- SnHfO4 (P21/m): DFT-PBE lowest optical phonon at the zone centre (negative if imaginary) 66.61 cm⁻¹, mean electronic relative permittivity 4.859, long-wavelength refractive index (mean over directions) 2.204
- Ga2Co3Fe3C (P4mm): DFT-PBEsol density of states within about 0.2 eV of the Fermi level 0.716 states/eV per atom, spin polarisation near the Fermi level -61.64 %, largest spin moment on one atom 2.457 μB
- rock-salt PbSe (Fm-3m): PET-MAD-S 1.6 (machine-learned potential) bulk modulus 47 GPa [experiment: bulk modulus 48.5 GPa]
- rutile GeO2: RPBE elastic constant C33 499.6 GPa, elastic constant C44 128.3 GPa, Poisson's ratio (Hill average) 0.242, longitudinal speed of sound in a polycrystal 7.815 km/s, transverse speed of sound in a polycrystal 4.561 km/s, elastic Debye temperature 699.2 K [experiment: C33 599.4 GPa (rutile structure, 298 K), C44 161.5 GPa (rutile structure, 298 K), Poisson's ratio 0.26 (tetragonal), longitudinal speed of sound 8.56 km/s (rutile, 298 K), transverse speed of sound 4.9 km/s (rutile, 298 K), Debye temperature 773.3 K (rutile, 293 K, from elastic constants, Hill average of single-crystal elastic constants, ultrasonic pulse)]
- Zr3CN (R3m): DFT-PBEsol formation energy -1.21 eV per atom
- ReVSTe3 (P3m1), pressure: 3 GPa: r2SCAN+D3(BJ) density of states within about 0.2 eV of the Fermi level 0.896 states/eV per atom
- Ga2NiSe4 (I-42m): DFT-PBE density 5.019 g/cm³, mean distance to the nearest neighbour 2.399 Å, lattice constant a 5.443 Å, lattice constant c 11.48 Å, mean distance from the Ni site to its 4 nearest neighbours 2.376 Å
- AgSr2CBr (P4/mmm): PET-OMAD-S (machine-learned potential) shear modulus (Hill average) 23.94 GPa, Young's modulus (Hill average) 61.09 GPa
- cubic SnMg2: DFT-PBE volume 26.6 Å³ per atom [experiment: volume 25.73 Å³/atom (diffraction)]
- WSTe (P1): vdW-DF-C09 (remark: doubtful: it includes the strain energy of another functional's geometry) formation energy -0.50 eV per atom
- cubic perovskite ZrCdO3: DFT-r2SCAN volume 13.8 Å³ per atom
- TaLaO4 (R-3m): DFT-PBE density 8.451 g/cm³, mean distance to the nearest neighbour 2.143 Å, lattice constant a 3.803 Å, lattice constant c 18.07 Å, mean distance from the La site to its 8 nearest neighbours 2.468 Å
- MoWNbS6, sheet: DFT-PBEsol calculated band gap 0.00 eV
- osbornite (TiN), pressure: 10 GPa: DFT (LDA) calculated band gap 0.00 eV [experiment: TiN (rock-salt (B1), Fm-3m) at ambient pressure: band gap 0 eV (a metal, no gap)]
- MgCuZn2O4 (P3m1): DFT-PBEsol density of states within about 0.2 eV of the Fermi level 0.410 states/eV per atom, spin polarisation near the Fermi level -43.49 %, largest spin moment on one atom 0.277 μB
- Ga2CS (P3m1): PET-OMat-S (machine-learned potential) (remark: without LO-TO splitting) highest zone-center phonon frequency 590 cm⁻¹
- B3 AlP, biaxially strained by +1.6% in the (001) plane, cell otherwise fixed: DFT-r2SCAN lowest optical phonon at the zone centre (negative if imaginary) 422.7 cm⁻¹
- InGaSTe (Fmmm), at 2 GPa: DFT-PBEsol (remark: doubtful: the k-mesh, or the interpolation on it, may be too coarse) volume 23.6 Å³ per atom
- LiInO (P4/mmm), biaxially strained by -2.25% in the (001) plane, cell otherwise fixed: DFT-PBEsol density of states within about 0.2 eV of the Fermi level 0.144 states/eV per atom, energy relative to the unstrained cell 8.060 meV/atom, mean in-plane stress, positive in tension -4.214 GPa
- cubic perovskite NbKO3, biaxially strained by +3% in the (001) plane, cell otherwise fixed: DFT-PBE lowest optical phonon at the zone centre (negative if imaginary) -357.7 cm⁻¹
- SrIn2S4 (Cccm), +1.5% shear strain between [010] and [100]: DFT-PBE mean electron effective mass 0.27 electron masses
- TiHfCd2O6 (I4/m): DFT-PBE volume 12.2 Å³ per atom
- B2 KCl (Pm-3m), on the lattice of TlCl: GLLB-SC calculated smallest direct gap 9.358 eV [experiment: unstrained KCl (rock-salt, Fm-3m): band gap 8.5 eV (approximate)]
- zinc-blende InP, +2% (001) biaxial strain: PBE0@PBE calculated smallest direct gap 1.766 eV [experiment: InP (F-43m): band gap 1.3 eV (p-type)]